crystal; space group; case; experimental value; functional; remark; result
rhombohedral Sn3Zn2SeTe4; R3m; -; -; PBEsol; -; DOS near EF (about ±0.2 eV) 0.158 states/eV per atom
Be2CuScTe4; Aem2; -; -; HSE06; -; volume per atom 26.4 Å³ per atom
Pd3TeSSe4; P3m1; -; -; rev-vdW-DF2; -; volume per atom 20.2 Å³ per atom
monoclinic Mg2Cd5S5Se2; Cm; -; -; r2SCAN; -; me* 0.18 m_e
monoclinic Ge2Sb2Se5; Cm; +1.5% uniaxial strain along [100], other dimensions held; -; evGW0@r²SCAN; doubtful; computed band gap Eg 0.18 eV
cubic perovskite lanthanum titanium trioxide; -; at 8 GPa; LaTiO3 (orthorhombic perovskite, Pbnm, Pnma) at ambient pressure: band gap 0.2 eV; mBEEF; -; computed band gap Eg 0.00 eV
orthorhombic hafnia; Pbcn; +1.5% uniaxial strain along [001]; unstrained HfO2 (monoclinic, P21/c): smallest direct gap 5.61 eV (powder, 300 K, diffuse reflectance); PBEsol; -; computed minimum direct band gap 4.745 eV
triclinic Be2AlGaSi2P6; P1; -; -; r2SCAN; -; volume per atom 17.8 Å³ per atom
Cs2BaPb2Te4; C2/m; +3.6% shear strain between [001] and [010]; -; evGW0@r²SCAN; -; computed band gap Eg 1.60 eV
hexagonal YCo2Mg3; P6/mmm; -; -; MACE-MPA-0 (machine-learned potential); -; lowest q = 0 optical phonon frequency ν_opt (minus sign if imaginary) 35.23 1/cm
tetragonal Y2AuPd3; P4mm; +0.5% uniaxial strain along [100]; -; HISS; -; "strain energy 0.081 meV per atom; uniaxial tensile stress (negative in compression) 0.300 GPa"
O; P42/mnm; at 8 GPa; O2 (solid) at ambient pressure: refractive index 1.25 (4 K); SOGGA; -; "R at 589 nm 4.111 %; refractive index at 589 nm 1.509; Im(ñ) at 589 nm 0.006; refractive index at 193 nm 1.913; Im(ñ) at 193 nm 0.569"
monoclinic RbZn2I5; C2; -; -; r2SCAN; -; me* 0.38 m_e
orthorhombic MoCoPt2; Pmm2; spins up-up-down-down; -; AM05; -; "DOS near EF (about ±0.4 eV) 1.056 states/eV per atom; maximum spin magnetic moment on a single atom 1.599 μB; energy referenced to the solution from a parallel initial spin alignment 20.45 meV per Co atom"
cubic Ba2CoPO6; Fm-3m; spins alternating (001) planes; -; LDA; doubtful: it includes the strain energy of another functional's geometry; energy relative to the ferromagnetically initialized state -73.68 meV per Co atom
orthorhombic BAl4AsSb4; Imm2; -; -; r2SCAN; doubtful: the gap is so narrow that the bands may be crossed or inverted; computed minimum direct band gap 0.090 eV
orthorhombic BaAg2SiS3Se; Cmm2; -; -; vdW-DF-C09; -; hole effective mass (harmonic mean over directions) 0.505 m_e
P4Ta2O11; P-1; -; -; HSE06; -; computed band gap Eg 3.35 eV
tetragonal MnPt3; P4/mmm; -; -; WC; not the ground state; formation enthalpy -0.15 eV per atom
orthorhombic Mn4Pt2CuAg; C222; +3% biaxial strain in the (001) plane, other dimensions held; -; HSE06; -; computed band gap Eg 0.00 eV
UAsSe; P4/nmm; -; saturation moment per atom 0.43 μB (4.2 K, spontaneous moment from easy-axis magnetisation); r²SCAN+SOC; -; magnetic moment per atom 0.79 μB/atom
hexagonal MoAl5; P6322; -; -; LDA; -; computed band gap Eg 0.00 eV
rhombohedral Sn7Si2C; R3m; -; -; r2SCAN; -; "mass density 5.210 g/cm³; average nearest-neighbor distance 2.569 Å; cell parameter a 4.310 Å; cell length c 53.44 Å; average distance from the Sn site to its first coordination shell 2.712 Å"
PdTl2F5; P4/mmm; -; -; WC; doubtful: it includes the strain energy of another functional's geometry; formation enthalpy -1.50 eV per atom